Calculated properties

[PET-OMat-S+D3(BJ) (machine-learned potential)] Ba3PBi in #194: volume = 39 Å³/atom
[PET-OMat-S (machine-learned potential)] strontium subnitride (Sr2N) in #166: volume = 30 Å³/atom
[GFN1-xTB (tight binding)] diamond-cubic Ge in Fd-3m: bulk modulus = 70 GPa; vs experiment: bulk modulus = 75.2 GPa (single crystal, 298 K, from single-crystal stiffnesses)
[LDA] Ca2SrMgSi2 in Pmc21, 1 + 1 superlattice (remark: doubtful: the gap is so narrow that the bands may be inverted): hole mass (harmonic mean over directions) = 0.298 m_e
[WC] TaSiC2 in #186: density of states within about 0.4 eV of the Fermi level = 0.338 states/eV per atom
[PBE] Ta2NbC3 in P-62m: density of states within about 0.4 eV of the Fermi level = 0.739 states/eV per atom
[r2SCAN+D3(BJ)] InGaO2, atomically thin sheet, 180°-twisted bilayer with O in the hollow position: binding energy of the two layers = 0.314 J/m²
[optB86b-vdW] Ti2CoRuPt2Cu2 in #47, superlattice with 1/1 periodicity: largest spin moment on one atom = 0.000 μB
[optB88-vdW] Sn2SSe in #123: volume = 26 Å³/atom
[HSE06@PBE] tungsten ditelluride (WTe2), atomically thin sheet: computed smallest direct gap = 1.534 eV
[r2SCAN+D3(BJ)] CdCl2, sheet, two layers, parallel, Cl over Cl: electron affinity = 3.8 eV
[PBEsol] Cs2IBr in Pmma, 4 + 4 superlattice: mean distance from Br to its 8 nearest neighbours = 3.745 Å
[PBEsol] AgAu in P4/mmm, 1 + 1 superlattice: volume = 17 Å³/atom
[PBEsol] 2H delafossite copper gallium oxide: formation energy = -1.4 eV/atom
[PBE+D3] sodium germanate (Na2GeO3) in #36: volume = 14 Å³/atom; vs experiment: volume = 13.78 Å³/atom (diffraction)
[SevenNet-0 (machine-learned potential)] Mn2NiCuSb2 in #115: elastic constant C44 = 21.02 GPa
[r2SCAN+rVV10] PdRuNi2Ge2Si2 in #6, superlattice with 1/1 periodicity: density of states within about 0.4 eV of the Fermi level = 0.255 states/eV per atom
[SCAN] TaSnC2 in P63mc (remark: doubtful: it includes the strain energy of another functional's geometry): formation energy = 0.5 eV/atom
[r2SCAN+D3(BJ)] tungsten sulfoselenide (WSeS) in #164, superlattice with 2/2 periodicity: mean electronic relative permittivity = 11.32, long-wavelength refractive index (mean over directions) = 3.365
[revTPSS] Sr4TeSe3 in Pm-3m: hole mass (harmonic mean over directions) = 0.407 m_e
[r2SCAN] Ba2Bi in #139: volume = 45 Å³/atom
[RPBE+D3] bismuth telluride (Bi2Te3), atomically thin sheet, bilayer, parallel stacking, Te above subsurface Te: binding energy of the two layers = 0.288 J/m²
[PBEsol] ZrHfTiPdSi4 in #6, superlattice with 2/2 periodicity: formation energy = -0.7 eV/atom
[SevenNet-l3i5 (machine-learned potential)] H2Cd2O2BrCl in #156, superlattice with 1/1 periodicity: shear modulus (Hill average) = 7.32 GPa, Young's modulus (Hill average) = 20.42 GPa, highest zone-centre vibration of the computed cell = 3646 cm⁻¹
[PBEsol] NbWRe in #65, superlattice with 1/1 periodicity: formation energy = -0.1 eV/atom
[r2SCAN] gallium telluride (GaTe), atomically thin sheet, 180°-twisted bilayer with Te in the hollow position: ionization energy = 5.0 eV
[PBE+D3(BJ)] InGaS2, atomically thin sheet, 180°-twisted bilayer with S in the hollow position (remark: doubtful): ionization energy = 6.3 eV
[LDA] WO2, sheet: ionization energy = 6.7 eV
[PBE+D3(BJ)] HfZrSn2S6Se2 in #156, superlattice with 1/1 periodicity: computed band gap = 0.4 eV
[r2SCAN] Pb2Si2CGe3 in #25: formation energy = 0.4 eV/atom
[HSE06] molybdenum ditelluride (MoTe2), atomically thin sheet, 180°-twisted bilayer with Te in the hollow position: electron affinity = 3.7 eV
[PET-OMat-S+D3(BJ) (machine-learned potential)] CdMgZn2Se2S2 in #156, superlattice with 2/2 periodicity: elastic constant C44 = 17.81 GPa, highest zone-centre vibration of the computed cell = 379.4 cm⁻¹